Computed values

Within HSE06@PBE, ordered CsTlI1.5Cl1.5 (R3m) ((0001)-plane biaxial strain: +1%) is found to have a calculated band gap of 1.16 eV.

Within GW (G0W0@PBE), NaInClBr (P4mm) is found to have a calculated band gap of 3.40 eV.

VHfZrNbO8 (I-4) (at 6 GPa) was studied in HSEsol, where its calculated band gap equals 2.46 eV.

In2AlP2As (P3m1) was studied in PBE0@PBE, where its calculated band gap equals 1.72 eV.

BiCuSeO (P4/nmm) was studied in PBEsol, where its calculated band gap equals 0.29 eV. Measurements on BiCuSeO (P4/nmm) find a band gap of 0.82 eV (ZrSiCuAs type).

alpha-germanium nitride was studied in HSE06@PBE, where its calculated band gap equals 3.72 eV.

Within HSE06, zinc blende tin carbide is found to have a calculated band gap of 1.43 eV.

Within HSE06@PBE, ordered W0.5Mo0.5Te2 (P-3m1) ((0001)-plane biaxial strain: -0.75%) is found to have a calculated band gap of 1.08 eV.

In2Ga2AsBi3 (R3m) (constrained to the In2Ga2AsSb3 lattice) was studied in LAK, where its calculated band gap equals 0.00 eV.

Within GW (G0W0@PBE), ordered In0.25Ga0.75S (P3m1) is found to have a calculated band gap of 2.21 eV.

Pb2SnTiO6 (P4/mmm) was studied in PBE, where its calculated band gap equals 2.23 eV.

Within GW (G0W0@PBE), tetragonal hafnium oxide (uniaxial [001] strain of -2%) is found to have a calculated band gap of 6.10 eV. Measurements on HfO2 (phase not stated) find a band gap of 6.0 eV (gate dielectric).

Within RPBE, ordered HfNiGe0.5Si1.5 (Pm) is found to have a calculated band gap of 0.00 eV.

Within revPBE+D3, Cd4S3Se (P3m1) is found to have a calculated band gap of 1.00 eV.

rhodochrosite (manganese carbonate) was studied in PBEsol (remark: not the ground state), where its calculated band gap equals 1.60 eV.

Within GW (G0W0@PBE), Ga4SeS3 (P3m1) is found to have a calculated band gap of 2.22 eV.

Within HSE06@PBE, InGa3Al2P2As4 (P1) (-2% uniaxial strain along [100]) is found to have a calculated band gap of 1.79 eV.

C3Si5 (R3m) was studied in WC, where its calculated band gap equals 0.00 eV.

Within RPBE, Ti2Mo2CN (I-4m2) (at 3 GPa) is found to have a calculated band gap of 0.00 eV.

CePbCuO4 (I4mm) was studied in r2SCAN, where its calculated band gap equals 0.00 eV.

Cs2TlMnH6 (Fm-3m) was studied in PBEsol, where its calculated band gap equals 0.00 eV.

Within PBE0@PBE, a 2D slab of aluminum monoselenide (AlSe) is found to have a calculated band gap of 3.36 eV.

ordered Hf0.5Zr0.5O2 (P-4m2) was studied in GW (G0W0@LDA), where its calculated band gap equals 6.07 eV.

Within HSE06, ordered Cd0.5Zn0.5S0.75Se0.25 (P3m1) is found to have a calculated band gap of 2.25 eV.

GeSi2 (Cm) (+1% uniaxial strain along [010]) was studied in LDA, where its calculated band gap equals 0.39 eV.

OsAgS3 (R3c) (under biaxial strain of +2% in the (0001) plane, other dimensions fixed) was studied in PBE, where its calculated band gap equals 0.00 eV.

ZrO2 (P42/nmc) was studied in B3LYP, where its calculated band gap equals 6.04 eV. Experiment gives it a band gap of 5.8 eV (tetragonal).

A 2D slab of molybdenum disulfide (MoS2) was studied in GLLB-SC, where its calculated band gap equals 2.27 eV.

MnCrC2O6 (R-3) was studied in PBE, where its calculated band gap equals 0.00 eV.

Within PBE, Cd2SnMgO4 (Pmm2) (-0.8% biaxial strain in the (001) plane) is found to have a calculated band gap of 0.90 eV.

aluminum hydride (AlH3) (R-3c) ((0001)-plane biaxial strain: -1.6%) was studied in PBEsol, where its calculated band gap equals 2.34 eV. Experiment gives unstrained AlH3 (R-3c) an optical gap of 3.72 eV (powder, UV-vis diffuse reflectance absorption edge).

Within PBE0, PbCdSSe (P3m1) is found to have a calculated band gap of 2.51 eV.